First-principles data

| Crystal | Symmetry | System | Theory | Remark | Result | experiment |
|---|---|---|---|---|---|---|
| rock-salt TaC | Fm-3m | -1.5% uniaxial strain parallel to [111] | r2SCAN | - | cell parameter a 4.453 angstrom; ρ 14.52 g/cm^3; mean nearest-neighbour distance 2.227 angstrom; distance from carbon to the closest atom in its first coordination shell 2.227 angstrom; longest C–X distance (X = first-shell neighbor) 2.227 angstrom; average transverse strain 0.428 % | unstrained TaC (face-centred cubic, Fm-3m): density 14.4 g/cm³ (theoretical density); unstrained TaC (rock salt, Fm-3m): a = 4.445 Å |
| ordered Cd$_{0.5}$Hg$_{0.25}$Zn$_{0.25}$Se$_{0.75}$S$_{0.25}$ | Pmm2 | (001)-plane biaxial strain: +1.2% | M06-SX | - | calculated energy band gap 1.30 eV | - |
| SrNiRuSiGe | C2221 | - | HSE06 | - | ΔE$_{f}$ -0.62 eV per atom | - |
| RbCo$_{2}$P$_{2}$ | I4/mmm | fixed CsCo$_{2}$P$_{2}$ cell | PBEsol+DMFT | - | highest long-lived on-site d-electron moment in the paramagnetic (PM) phase 0.108 μ_B; largest unscreened (instantaneous) d-shell local moment 1.397 μ_B; quasiparticle mass enhancement 1/Z 1.215 | - |
| HfNb$_{2}$Mn | Immm | - | r2SCAN | - | lowest ω$_{opt}$(Γ) (< 0 if imaginary) 117.1 cm⁻¹ | - |
| Cs2GeCl5I | I4mm | -0.75% biaxial strain in the (110) plane | PBEsol | - | elastic strain energy 0.206 meV/atom; mean in-plane stress σ$_{∥}$ (positive = tensile) -0.141 GPa | - |
| Cu4GaAl3 | P4/mmm | - | PBEsol | without LO-TO splitting | top zone-centre optical mode 393 cm⁻¹ | - |
| Sc4GaN5 | Immm | - | OFR2 | doubtful: it includes the strain energy of another functional's geometry | ΔE$_{f}$ -1.75 eV per atom | - |
| NaGaO2 | R-3m | - | HSE06 | doubtful: it includes the strain energy of another functional's geometry | ΔE$_{f}$ -1.61 eV per atom | - |
| Sr3YAl8 | P3m1 | - | r2SCAN | - | volume 22.6 Å³/atom | - |
| Rb$_{2}$LaBiS$_{4}$ | P2/m | - | LDA | - | volume 28.1 Å³/atom | - |
| KCd$_{2}$InTe$_{4}$ | I-42m | - | PBEsol | - | electron effective mass m* 0.10 m₀ | - |
| Li2TlAsS4 | I-42m | - | MACE-MPA-0 (machine-learned potential) | without LO-TO splitting | top zone-centre optical mode 353 cm⁻¹ | - |
| BeCd$_{2}$S$_{2}$Se | Imm2 | - | r2SCAN | without LO-TO splitting | top zone-centre optical mode 503 cm⁻¹ | - |
| CdZrNi$_{2}$ | P4/mmm | - | PBEsol | - | Debye temperature from elastic wave velocities 309.7 K | - |
| ordered Cs$_{0.5}$Na$_{0.5}$Cl | P4/nmm | - | MACE-MPA-0+D3(BJ) (machine-learned potential) | - | ΔE$_{f}$ -2.08 eV per atom | - |
| V2MoRu | P4/mmm | - | PBEsol | - | bulk modulus 264 GPa | - |
| TaNiGe | P-6m2 | - | r2SCAN | - | volume 14.1 Å³/atom | - |
| ordered Hf$_{0.5}$Zr$_{1.5}$Zn | P4mm | - | PBEsol | - | lowest ω$_{opt}$(Γ) (< 0 if imaginary) 74.22 cm⁻¹ | - |
| NaLiIn2Te4 | I-4 | +3% shear strain between [001] and [100] | r2SCAN | - | calculated energy band gap 1.78 eV | - |
| Ag$_{3}$CoAl$_{4}$ | P4/mmm | - | r2SCAN | - | calculated energy band gap 0.00 eV | - |
| SiBiTe$_{3}$ | P-31m | - | vdW-DF3-opt2 | - | calculated lowest direct bandgap 0.858 eV | SiBiTe3 (R-3): band gap 0.25 eV (infrared absorption edge) |
| Sr$_{2}$FeTaO$_{6}$ | Fm-3m | - | HSE06 | not the ground state | ΔE$_{f}$ -2.81 eV per atom | - |
| BaZrF$_{6}$ | Fm-3m | - | HSE06 | doubtful: two programs disagree under PBEsol | ⟨d$_{NN}$⟩ (Ba site, 6-fold coordination) 2.594 angstrom | - |